alpha-dicalcium silicate (P$\bar{3}$m1) by r2SCAN => atomic volume 12.9 Å^3/atom [observed: Ca2SiO4 (P21/c): volume = 12.24 Å³/atom (diffraction)]
CoMo(0 0 1) (Cmme) by r2SCAN => E$_{surf}$ 2.37 J/m²
Si3O4 (P4/nmm) by r2SCAN => E$_{form}$ -2.47 eV atom⁻¹
ZrCo5Rh4 (P4/m), double counting: fixed, bands: r2scan, kelvin: 300 by r2SCAN+DMFT at 300 K with a fixed double counting => smaller of the magnetic-ion shares of the valence and conduction band edge states in DMFT, taken as 0 when no gap exists or a wide band sets it 0.00 %
TiW7 (P4/mmm), (111) surface by r2SCAN => work function Φ 4.15 eV
NiCu2GaP4 (Pmn21) by r2SCAN+rVV10 => E$_{form}$ -0.14 eV atom⁻¹
Tc$_2$MoZn$_2$N$_6$ (P1) by HSE06 => theoretical smallest direct gap 0.67 eV
MoBa$_2$N$_2$ (R$\bar{3}$) by r2SCAN+rVV10 => magnetic moment per atom 0.00 μB/atom